Computed values

r²SCAN predicts that LiCr3Al8O17 (Cm) has a total magnetic moment per atom of 0.10 μB per atom. revTPSS predicts that MgBNi3 (Pm-3m) (on the lattice of MgCNi3) has a total magnetic moment per atom of 0.00 μB per atom. GGA-PBE gives Ba2LuRuO6 (Fm-3m) (remark: not the ground state) a total magnetic moment per atom of 0.30 μB per atom. GGA-PBEsol predicts that Fe2CoMn (R3m) (-0.5% biaxial strain in the (0001) plane) (remark: doubtful) has a total magnetic moment per atom of 0.90 μB per atom. Experimentally, unstrained NaFeO2 (R-3m) has a saturation moment per atom of 1.25 μB (in a saturating field, pulsed-field magnetization to 25 T). SCAN gives sodium ferrite (NaFeO2) (C2/m) (ε_biax = -1% in the (100) plane) a total magnetic moment per atom of 0.00 μB per atom. GGA-PBEsol predicts that Fe2PdNi (P3m1) (pressurized to 5 GPa) (remark: doubtful: a reported test of magnetic order or of stability may not show what is said of it) has a total magnetic moment per atom of 1.55 μB per atom. RPBE gives dimanganese phosphide (Mn2P) (P-62m) a total magnetic moment per atom of 1.27 μB per atom. GGA-PBE predicts that IrCo3 (P-6m2) (+2% biaxial strain in (0001), no Poisson relaxation) has a total magnetic moment per atom of 1.32 μB per atom. GGA-PBE predicts that MnFeCo3Pt3 (R-3m) (using the MnFeCo3Ni3 cell parameters) has a total magnetic moment per atom of 1.09 μB per atom. GGA-PBEsol predicts that YMn3Nb3Ge6 (P6mm) (+1.6% biaxial strain in the (0001) plane) has a total magnetic moment per atom of 0.46 μB per atom. PBE+U predicts that Mn4Ag3O8 (Pmmn) has a total magnetic moment per atom of 1.00 μB per atom. PBEsol+U predicts that a sheet of CoCrS2I2 (on the lattice of CoCrS2Br2) has a total magnetic moment per atom of 0.86 μB per atom. AM05 predicts that CoCu4 (R-3m) has a total magnetic moment per atom of 0.31 μB per atom. r²SCAN predicts that CoNiSi (F-43m) has a total magnetic moment per atom of 0.68 μB per atom. Experiment gives unstrained Ni3Fe (Cu3Au type, Pm-3m) a saturation moment per atom of 1.2 μB (0 K, ordered state). GGA-PBE predicts that Ni3Fe (R-3m) (-1% biaxial strain in the (0001) plane) has a total magnetic moment per atom of 1.06 μB per atom. GGA-PBEsol predicts that rubidium tetrafluoroferrate(III) (RbFeF4) (P4/mmm) (+3% biaxial strain in (001), no Poisson relaxation) has a total magnetic moment per atom of 0.00 μB per atom. LDA gives Li3Co2NiO6 (C2/m) (ε_biax = +1.6% in the (001) plane) a total magnetic moment per atom of 0.08 μB per atom. GGA-PBEsol gives SbTiO3 (R3m) a total magnetic moment per atom of 0.17 μB per atom. r²SCAN predicts that BaCo2Mn2O8 (C2/m) has a total magnetic moment per atom of 0.00 μB per atom. LDA predicts that CaFe2ZrO6 (R3) has a total magnetic moment per atom of 0.00 μB per atom. r²SCAN gives MnCoNi2 (Pmmm) (remark: not the ground state) a total magnetic moment per atom of 1.69 μB per atom. HSE03 predicts that high-temperature hexagonal CsCuCl3 (P63/mmc) has a total magnetic moment per atom of 0.20 μB per atom. r2SCAN+rVV10 predicts that Co2PdPtNi2 (P3m1) (ε_[0001] = +1.6%, uniaxial) has a total magnetic moment per atom of 1.00 μB per atom. GGA-PBEsol gives MnCoF4 (Cmmm) (ε_[100] = +0.8%, uniaxial) a total magnetic moment per atom of 0.33 μB per atom. SCAN predicts that CoZnOTe (P3m1) has a total magnetic moment per atom of 0.64 μB per atom. GGA-PBE gives MnTe2 (Pa-3) (on the lattice of RuTe2) a total magnetic moment per atom of 0.90 μB per atom. r²SCAN predicts that Mn2AuPdNi4 (Pmmm) has a total magnetic moment per atom of 1.31 μB per atom. GGA-PBEsol predicts that Cs2AuMnCl6 (P-3m1) has a total magnetic moment per atom of 0.41 μB per atom. GGA-PBEsol gives CuMnS2 (R-3m) (using the CuMnSe2 cell parameters) a total magnetic moment per atom of 1.00 μB per atom. vdW-DF predicts that ordered Ta0.25Nb0.75Co2 (P3m1) (spin-polarized, FM) (remark: doubtful) has a total magnetic moment per atom of 0.18 μB per atom. GGA-PBE predicts that Ag2PbTiO4 (I-4m2) has a total magnetic moment per atom of 0.02 μB per atom. HSE predicts that NiPS3 (C2/m) has a total magnetic moment per atom of 0.00 μB per atom.